First-principles data

[PET-MAD-S 1.6 (machine-learned potential)] Li2MgSn (P63/mmc), lattice parameters set to Li2MgPb values: elastic modulus C44 = 12.17 GPa, ν (Hill average) = 0.200, vL (polycrystal) = 4.293 km s⁻¹, polycrystalline transverse sound velocity = 2.629 km s⁻¹, Debye temperature ΘD from the average sound velocity = 305.6 K
[PET-OMAD-S (machine-learned potential)] InGaSb2 (P3m1): elastic modulus C44 = 18.67 GPa, ν (Hill average) = 0.292, hardness (Vickers, empirical estimate) = 3.202 GPa, vL (polycrystal) = 3.577 km s⁻¹, polycrystalline transverse sound velocity = 1.940 km s⁻¹, Debye temperature ΘD from the average sound velocity = 204.0 K
[SevenNet-l3i5 (machine-learned potential)] HfCoB2 (I-4m2) (remark: doubtful: it relaxed to a cell whose proportions differ from the given one's by over 8%): elastic modulus C44 = 74.01 GPa
[DFT (PBEsol)] CsCl-type CoAl, lattice parameters set to CoFe values: elastic modulus C44 = 165.3 GPa, maximum site-projected spin moment = 0.000 μB, ν (Hill average) = 0.242, vL (polycrystal) = 7.824 km s⁻¹, polycrystalline transverse sound velocity = 4.567 km s⁻¹, Debye temperature ΘD from the average sound velocity = 679.2 K [observed: unstrained CoAl (Pm-3m): Debye temperature = 630 K (calorimetric, adiabatic low-temperature calorimetry)]
[SevenNet-0 (machine-learned potential)] Ti2NbAlC2 (P3m1): elastic modulus C44 = 68.73 GPa
[PET-OMAD-S (machine-learned potential)] InAl2AsSb2 (P3m1), lattice parameters set to GaAl2AsSb2 values: elastic modulus C44 = 21.33 GPa, ν (Hill average) = 0.345, vL (polycrystal) = 4.418 km s⁻¹, polycrystalline transverse sound velocity = 2.150 km s⁻¹, Debye temperature ΘD from the average sound velocity = 240.3 K
[PET-OMAD-S (machine-learned potential)] Tl6Sb5Bi (P-4m2): elastic modulus C44 = 20.52 GPa
[DFT (PBEsol)] BaSrHgAs2 (P3m1): elastic modulus C44 = 23.75 GPa
[MACE-MPA-0 (machine-learned potential)] YAl3O6 (R3): elastic modulus C44 = 88.62 GPa
[PET-OMAD-S (machine-learned potential)] Ge5SiN8 (I-4): elastic modulus C44 = 150.8 GPa, ν (Hill average) = 0.281, hardness (Vickers, empirical estimate) = 15.42 GPa, vL (polycrystal) = 7.859 km s⁻¹, polycrystalline transverse sound velocity = 4.337 km s⁻¹, Debye temperature ΘD from the average sound velocity = 647.0 K
[PET-OMAD-S (machine-learned potential)] Ta4VC5 (I4/mmm): elastic modulus C44 = 121.1 GPa
[DFT (PBE)] PtCoSi (F-43m): elastic modulus C44 = 55.73 GPa, ν (Hill average) = 0.338, vL (polycrystal) = 5.154 km s⁻¹, polycrystalline transverse sound velocity = 2.550 km s⁻¹, Debye temperature ΘD from the average sound velocity = 354.1 K
[PET-OMat-S (machine-learned potential)] ScRuFe2O6 (R3): elastic modulus C44 = 74.82 GPa, ν (Hill average) = 0.347, vL (polycrystal) = 7.150 km s⁻¹, polycrystalline transverse sound velocity = 3.463 km s⁻¹, Debye temperature ΘD from the average sound velocity = 520.8 K
[SevenNet-0 (machine-learned potential)] Ba3BPO3 (P63/mmc): elastic modulus C44 = 19.19 GPa, ν (Hill average) = 0.281, vL (polycrystal) = 4.125 km s⁻¹, polycrystalline transverse sound velocity = 2.276 km s⁻¹, Debye temperature ΘD from the average sound velocity = 265.3 K
[PET-MAD-S 1.6+D3(BJ) (machine-learned potential)] Ag4ClI3 (P3m1): elastic modulus C44 = 5.11 GPa
[MACE-MPA-0 (machine-learned potential)] GdGaO3 (R3c): elastic modulus C44 = 58.28 GPa